## KAsTeO6 [P312]
DD-RSH-CAM with spin-orbit coupling results
theoretical excess of the least direct gap over the band gap by DD-RSH-CAM: 0.13 eV

## InTaSe2 [P-6m2]
r2SCAN+rVV10 results
ratio of the second-greatest to the greatest of the three principal plasma energies: 1
share of sunlight that a flat surface absorbs: 53 %
transmittance of daylight through a film 10 nm thick: 49 %
plasmonic quality −ε1/ε2 at 633 nm: 0.00
reflectance at 633 nm: 45 %
contrast of the reflectance between polarisations at 633 nm: 15 points

## Ba3Lu4O9 [R3]
r2SCAN0 results
theoretical band gap: 6.12 eV
lab value: band gap = 5.64 eV (powder, diffuse reflectance)

## magnesium silicide [Fm-3m]
DD-r2SCANH results
theoretical band gap: 0.70 eV
lab value: band gap = 0.77 eV (extrapolated to 0 K)